First-principles data

| compound | symmetry | system | functional | remark | result | observed |
|---|---|---|---|---|---|---|
| CsH2PO4 | P21/m | structure from r2SCAN relaxation | AFQMC | in a supercell of 16 atoms, carried to the infinite crystal by the RPA | cell volume per atom 14.1 Å³ per atom | volume 14.67 Å³/atom (diffraction) |
| CuH | P63mc | - | LAK | - | cell volume per atom 8.4 Å³ per atom | volume 8.36 Å³/atom (diffraction) |
| Tl | P63/mmc | - | rev-vdW-DF2 | - | longitudinal sound speed c_l 1.89 km/s; shear sound velocity 0.766 km/s; T_Debye 81.1 K | longitudinal speed of sound 1630 m/s (293 K), transverse speed of sound 480 m/s, Debye temperature 78.5 K (calorimetric, low-temperature limit) |
| SbAs | R3m | - | HSE06+D3 | - | formation energy from the elements -0.01 eV/atom | - |